Calculated properties

With r2SCAN meta-GGA, we obtain for HoAsSe in No. 62 a heat of formation of -1.65 eV/atom.
With DFT (PBE), we obtain for chromium(III) tantalate in No. 109 a heat of formation of -2.47 eV/atom.
Calculations on Cs4Cu3O4 (cesium copper oxide) in No. 139 with r²SCAN+rVV10 yield a heat of formation of -0.92 eV/atom.
In the lab, WSe2 (P63/mmc) shows a formation enthalpy of -190 kJ/mol (at 298 K). Calculations on WSe2 in R3m with r²SCAN+D4 yield a heat of formation of -0.60 eV/atom.
With r²SCAN+U, we obtain for Na2FeInO4 in P2/m a heat of formation of -1.85 eV/atom.
Calculations on NaLaOS in No. 129 with r²SCANh yield a heat of formation of -2.60 eV/atom.
Calculations on TlAgP2Se6 in No. 163 with r2SCAN meta-GGA yield a heat of formation of -0.20 eV/atom.
Calculations on MnW2I8 (manganese tungsten iodide) in No. 12 with r²SCAN+U+rVV10 yield a heat of formation of -0.30 eV/atom.